Q: What does DFT (r2SCAN) give for rhombohedral Sc8Si4Te3Se (R-3m, no. 166)?
A: The cell volume per atom is 22.6 A^3/atom.

Q: What does DFT (PBEsol) give for SrO2 (Pnma)?
A: The cell volume per atom is 17.1 A^3/atom.
As measured, SrO2 (I4/mmm) has a volume of 13.76 Å³/atom (diffraction).

Q: What does SevenNet-l3i5 (machine-learned potential) give for SrLaGaO4 (I4mm)?
A: The cell volume per atom is 13.7 A^3/atom.

Task: estimate the DFT (r2SCAN) result for orthorhombic ordered Mg0.75Cd0.25Pt (Fmmm, no. 69).
Answer: cell volume per atom 15.9 A^3/atom

Q: What does Tersoff (force field) give for bct Si (I4/mmm, no. 139)?
A: The cell volume per atom is 21.3 A^3/atom.
In the lab, Si (Fd-3m) shows a volume of 20.02 Å³/atom (diffraction).

Q: What does DFT (r2SCAN) give for monoclinic NiHf4Ge4 (C2/m, no. 12)?
A: The cell volume per atom is 17.1 A^3/atom.

Task: estimate the hybrid DFT (HSE06) result for orthorhombic Sn2CdPd3Gd3 (Amm2, no. 38).
Answer: cell volume per atom 22.2 A^3/atom

Task: estimate the DFT (PBEsol) result for YRh3P (I4mm).
Answer: cell volume per atom 16.0 A^3/atom

Q: What does DFT (r2SCAN) give for monoclinic BiSn2SbSeS4 (Cm, no. 8)?
A: The cell volume per atom is 27.3 A^3/atom.

Q: What does DFT (PBEsol) give for tetragonal AlGa2Ag3Se6 (I-4, no. 82)?
A: The cell volume per atom is 24.2 A^3/atom.

Task: estimate the PET-OMAD-S (machine-learned potential) result for BaPb3 (R-3m).
Answer: cell volume per atom 32.7 A^3/atom

Q: What does DFT (PBEsol) give for rhombohedral DyOF?
A: The cell volume per atom is 13.0 A^3/atom.

Task: estimate the DFT (r2SCAN) result for monoclinic TaLaO4 (C2/c, no. 15).
Answer: cell volume per atom 13.8 A^3/atom
In the lab, TaLaO4 (Cmc21) shows a volume of 13.61 Å³/atom (diffraction).

Q: What does DFT (PBEsol) give for LaNi2Zn5 (Immm)?
A: The cell volume per atom is 15.8 A^3/atom.

Task: estimate the HSEsol result for cubic Ca2RbCsH6 (Fm-3m, no. 225).
Answer: cell volume per atom 18.4 A^3/atom

Task: estimate the DFT (PBEsol) result for orthorhombic AlW2Ge3 (Amm2, no. 38).
Answer: cell volume per atom 14.9 A^3/atom

Task: estimate the DFT (LDA) result for hexagonal InHf3 (P63/mmc, no. 194).
Answer: cell volume per atom 20.3 A^3/atom

Q: What does DFT (r2SCAN) give for hexagonal Bi2GaZr3Hf3 (P-62m, no. 189)?
A: The cell volume per atom is 22.3 A^3/atom.

Task: estimate the DFT (r2SCAN) result for hexagonal InPdBa (P-62m, no. 189).
Answer: cell volume per atom 27.3 A^3/atom

Q: What does SOGGA give for monoclinic Cd2Mg2Te3S (Cm, no. 8)?
A: The cell volume per atom is 30.6 A^3/atom.

Task: estimate the DFT (PBEsol) result for orthorhombic InBiSe3 (Pnma, no. 62).
Answer: cell volume per atom 27.0 A^3/atom

Task: estimate the SevenNet-0+D3(BJ) (machine-learned potential) result for tetragonal Y2Ge2O7.
Answer: cell volume per atom 13.3 A^3/atom
In experiments on it, the volume is 13.02 Å³/atom (diffraction).

Q: What does DFT (r2SCAN) give for rhombohedral Ge4P5N3 (R3, no. 146)?
A: The cell volume per atom is 14.0 A^3/atom.

Task: estimate the DFT (PBEsol) result for tetragonal PbSn3La4O4 (I4mm, no. 107).
Answer: cell volume per atom 22.9 A^3/atom